First-principles data

formula & symmetry & system & theory & remark & result & measured \\
\hline
monoclinic SnH2F2 & P2_1, monoclinic & - & HSE06+D3(BJ) & - & calculated widest gap near the Fermi level 4.573 eV; calculated gap between filled and empty levels 4.573 eV & - \\
RaHfO3 & Pm-3m & Sr substituting for Ra, 1 in 8 & HSE06 & - & calculated widest gap near the Fermi level 5.178 eV; calculated gap between filled and empty levels 5.178 eV & - \\
alpha-GeSe & - & - & HSE12s+SOC & - & calculated widest gap near the Fermi level 1.307 eV; calculated gap between filled and empty levels 1.307 eV & band gap 1.0 eV (single crystal, optical absorption) \\
orthorhombic SrCaMnSe3 & Cmcm, orthorhombic & - & PBE0 & not the ground state & calculated widest gap near the Fermi level 3.177 eV; calculated gap between filled and empty levels 3.177 eV; largest spin moment on one atom 4.421 μB & - \\
rhombohedral BeHg6Te7 & R3, rhombohedral & neutral Te-site vacancy (site 1 of 3), 28-atom cell & r2SCAN & - & calculated widest gap near the Fermi level 0.882 eV; calculated gap between filled and empty levels 0.882 eV & - \\
monoclinic NaScAs2O7 & C2, monoclinic & - & r2SCAN & - & calculated widest gap near the Fermi level 4.620 eV; calculated gap between filled and empty levels 4.620 eV & - \\
delafossite LaCuO2 & R-3m & Bi substituting for Cu, 1 in 8 & DD-RSH-CAM & doubtful: the run may have ended in a false, metastable or unconverged electronic or spin state & calculated widest gap near the Fermi level 0.709 eV; calculated gap between filled and empty levels 0.709 eV & - \\
orthorhombic CoAsO4 & Pnc2, orthorhombic & neutral antisite Co on the As sublattice, 48-atom cell & r2SCAN & - & calculated widest gap near the Fermi level 0.535 eV; calculated gap between filled and empty levels 0.215 eV & - \\
trigonal GaAl7Sb8 & P3m1, trigonal & In-on-Al substitution (site 3 of 7), 1 in 21 & PBE0-1/3 & - & calculated widest gap near the Fermi level 2.357 eV; calculated gap between filled and empty levels 2.357 eV & - \\
cristobalite-type PNO & I2_12_12_1, orthorhombic & Sb-on-P substitution, 1 in 12 & BLYP & - & calculated widest gap near the Fermi level 3.091 eV; calculated gap between filled and empty levels 3.091 eV & - \\
layered perovskite K2SrTa2O7 & - & S-on-O substitution (site 1 of 3), 1 in 14 & LDA & - & calculated widest gap near the Fermi level 1.431 eV; calculated gap between filled and empty levels 1.431 eV & K2SrTa2O7 (I4/mmm): optical gap 3.8 eV (roughly, at an unstated temperature, by diffuse reflectance, on a powder) \\
monoclinic Zr2S3Te & C2/m, monoclinic & neutral S-site vacancy (site 1 of 3), 36-atom cell & r²SCAN+D3(BJ) & - & calculated widest gap near the Fermi level 0.305 eV; calculated gap between filled and empty levels 0.000 eV & - \\
tetragonal BaCu2O2 & I4_1/amd, tetragonal & Mn-on-Cu substitution, 1 in 12 & HISS & - & calculated widest gap near the Fermi level 1.364 eV; calculated gap between filled and empty levels 1.025 eV; net spin moment of the cell 4 μB; largest spin moment on one atom 3.604 μB & - \\
orthorhombic LaSc2BiO6 & Pmm2, orthorhombic & - & HISS & - & calculated widest gap near the Fermi level 5.032 eV; calculated gap between filled and empty levels 5.032 eV & - \\
SrHfO3 & Pnma & V substituting for Sr, 1 in 8 & HSEsol & - & calculated widest gap near the Fermi level 3.081 eV; calculated gap between filled and empty levels 3.081 eV; net spin moment of the cell 3 μB; largest spin moment on one atom 2.366 μB & SrHfO3 (Pnma): band gap 6.1 eV (film, spectroscopic ellipsometry) \\
monoclinic Ga5Al3P2As6 & Pm, monoclinic & - & DD-RSH-CAM & - & calculated widest gap near the Fermi level 2.012 eV; calculated gap between filled and empty levels 2.012 eV & - \\